crystal & space group & system & functional & remark & result & measured \\
\hline
Ge2Pb3C3Sn2 & R3m & - & LDA & - & volume 21.1 Å³ per atom & - \\
SbTaSe$_{4}$ & P$\bar{6}$m2 & (0001) in-plane biaxial strain of -1% & PBE+D3(BJ) & - & volume 22.9 Å³ per atom & - \\
Sn$_{3}$C$_{2}$Ge & I$\bar{4}$m2 & - & PET-MAD-S 1.6 (machine-learned potential) & - & bulk modulus 79 GPa & - \\
L12 Ni$_{3}$Fe & Pm$\bar{3}$m & pressurized to 5 GPa & r²SCAN & - & volume 10.6 Å³ per atom & Ni3Fe (Pm-3m) at ambient pressure: volume = 11.14 Å³/atom (diffraction) \\
Mn$_{4}$CoP & P4/mcc & - & PBE & - & volume 10.9 Å³ per atom & - \\
WHfS$_{4}$ & P$\bar{3}$m1 & - & SCAN & - & density of states within about 0.4 eV of the Fermi level 0.107 states/eV per atom & - \\
Sc$_{2}$BiAlO$_{6}$ & R3 & - & SevenNet-0 (machine-learned potential) & - & volume 11.8 Å³ per atom & - \\
omeiite (OsAs2) & Pnnm & - & PBE & - & density 10.82 g/cm³; mean distance to the nearest neighbour 2.468 Å; lattice constant a 5.472 Å; lattice constant b 6.251 Å; lattice constant c 3.050 Å; mean distance from the Os site to its 6 nearest neighbours 2.493 Å & density = 11.191 g/cm³ (loellingite), a = 5.412, b = 6.19, c = 3.013 Å (on the paper's own axes) \\
CrMoN$_{2}$ & P$\bar{3}$m1 & pressurized to 2 GPa & PBE & doubtful & density of states within about 0.2 eV of the Fermi level 0.675 states/eV per atom; mean Fermi velocity 4.401 10⁵ m/s & - \\
BaAl$_{2}$HfO$_{6}$ & R32 & - & MACE-MPA-0 (machine-learned potential) & - & volume 11.2 Å³ per atom & - \\
CaZrO$_{3}$ & Pnma & - & LDA & - & hole mass (harmonic mean over directions) 0.828 m_e & - \\
ZrSe$_{2}$ & P$\bar{3}$m1 & uniaxial [1$\bar{1}$00] strain of -2% & LDA & - & energy relative to the unstrained cell 3.379 meV/atom; uniaxial stress, positive in tension -2.215 GPa & - \\
MnO$_{2}$ & P4$_{2}$nm & - & mBJ & - & calculated band gap 1.69 eV & MnO2 (phase not stated): band gap = 0.25 eV \\
Sn$_{2}$HfSiO$_{8}$ & C2 & - & PBE & - & volume 20.9 Å³ per atom & - \\
NiH & Fm$\bar{3}$m & - & PBEsol & - & lattice constant a 3.669 Å; density 8.029 g/cm³; mean distance to the nearest neighbour 1.834 Å & a = 3.725 Å (β, fcc) \\
CrFeAs$_{2}$ & Pmc2$_{1}$ & - & PBE & - & largest spin moment on one atom 1.209 μB & - \\
WSe2 & - & sheet & PBEsol & - & mean distance to the nearest neighbour 2.524 Å; height between the outermost atoms 3.349 Å; lattice constant a 3.270 Å; mean distance from the Se site to its 3 nearest neighbours 2.524 Å & - \\
KAuS & Cmcm & uniaxial [001] strain of -2.4% & PBEsol0 & - & calculated band gap 3.27 eV & - \\
MgCd$_{3}$S$_{2}$Se$_{2}$ & P3m1 & - & PBEsol & - & elastic Debye temperature 210.8 K & - \\
YNi$_{2}$Si$_{2}$ & I4/mmm & - & PBEsol & - & lattice constant a 3.929 Å; lattice constant c 9.436 Å; density 5.984 g/cm³; mean distance to the nearest neighbour 2.429 Å & a = 3.963, c = 9.544 Å (powder X-ray diffraction) \\
NaW$_{2}$S$_{4}$ & P2/m & - & PBEsol & - & energy of formation -0.71 eV per atom & - \\
CdCuO$_{2}$ & P3m1 & [0001] axis strained by +2.4%, remaining dimensions unchanged & PBEsol & doubtful & density of states within about 0.2 eV of the Fermi level 0.636 states/eV per atom; largest spin moment on one atom 0.481 μB; energy relative to the unstrained cell 4.256 meV/atom & - \\
PtNi$_{3}$Si$_{4}$ & Pm & - & RPBE & - & density of states within about 0.2 eV of the Fermi level 0.285 states/eV per atom & - \\
Sc4InAlN6 & C2/m & +2% uniaxial strain along [001], other dimensions held & PBE & without LO-TO splitting & top optical phonon 644 cm⁻¹ & - \\
ZrSnO$_{4}$ & Cmmm & -3% equibiaxial strain in (010), other strain components zero & MACE-MPA-0 (machine-learned potential) & without LO-TO splitting & top optical phonon 785 cm⁻¹ & - \\
GaAl3N4 & Pm & +3.6% uniaxial strain along [100] & PET-OMAD-S (machine-learned potential) & - & energy relative to the unstrained cell 12.64 meV/atom; uniaxial stress, positive in tension 10.63 GPa & - \\
Pd4SiGe3 & Pm & - & LDA & - & density of states within about 0.2 eV of the Fermi level 0.313 states/eV per atom & - \\
WZ AlAs & - & at the lattice parameters of GaAs & PBEsol & - & lowest optical phonon at the zone centre (negative if imaginary) 65.83 cm⁻¹ & - \\
YGe & Cmcm & at the lattice parameters of ScGe & PBEsol & doubtful & mean Fermi velocity 4.681 10⁵ m/s & - \\
VCoSi & F$\bar{4}$3m & uniaxial [001] strain of +3% & PBE & without LO-TO splitting & top optical phonon 358 cm⁻¹ & - \\
NbAs & P6$_{3}$mc & - & PW91 & doubtful: it includes the strain energy of another functional's geometry & energy relative to the I41md structure 765.0 meV/atom & - \\
alpha-quartz SiO$_{2}$ & - & - & LDA & - & energy of formation -3.02 eV per atom & formation enthalpy = -910.94 kJ/mol (alpha, 298 K) \\